GePb3 (space group I-42d); HISS+SOC; calculated band gap 0.00 eV
monoclinic Sc$_4$GeO$_8$ (space group C2/m, monoclinic), lattice fixed to that of Ga$_4$GeO$_8$; r2SCANh; calculated band gap 5.16 eV
zinc-blende HgSe (space group F$\bar{4}$3m, cubic); r²SCAN; cell volume per atom 29.6 Å^3/atom; vs experiment: volume 28.07 Å³/atom (diffraction)
monoclinic WMoSc$_2$Mg$_2$O$_8$ (space group C2/m, monoclinic), -0.75% strain applied along the [010] axis; PET-OMat-S (machine-learned potential) (remark: not the ground state; doubtful: it relaxed to a cell whose proportions differ from the given one's by over 8%); lowest optical phonon frequency at Γ (imaginary shown as negative) 105.2 cm^-1
V2Nb2MoWP6 (space group R3); r²SCAN; cell volume per atom 14.6 Å^3/atom
orthorhombic AuCaRbS$_2$ (space group Cmme, orthorhombic); HSE; calculated density 4.185 g/cm³; average nearest-neighbor distance 2.628 Å; lattice parameter a 7.453 Å; lattice parameter b 15.01 Å; lattice constant c 5.486 Å; avg. NN distance at the Ca site (4 neighbors) 2.770 Å
TaNb5N6 (space group P-62m); GGA-PBEsol; bulk modulus B$_0$ 345 GPa
Ti4P5 (space group I4/m); GGA-PBEsol (remark: without LO-TO splitting); maximum zone-center phonon frequency (no LO-TO splitting) 384 cm^-1